Computed values

hexagonal PtGe2 (platinum digermanide) (space group P6/mmm) by vdW-DF-cx => DOS near EF (about ±0.2 eV) 0.731 states/eV per atom, mean Fermi velocity ⟨vF⟩ 5.654 10⁵ m/s
orthorhombic Ni3Cu3Sn2 (space group Amm2), +1.2% isotropic strain within the (001) plane by GGA-PBE => DOS near EF (about ±0.2 eV) 0.536 states/eV per atom
monoclinic PbSi3C2Ge2 (space group Cm) by PET-MAD-S 1.6 (machine-learned potential) => atomic volume 18.5 Å³/atom
orthorhombic Cs2Pb2Br3I3 (space group Pmmm), at a pressure of 2 GPa by GGA-PBEsol => theoretical Eg (direct) 0.767 eV [observed: Cs2Pb2Br3I3 (alloy, Pnma): band gap = 2.17 eV (film, 295 K, optical absorption)]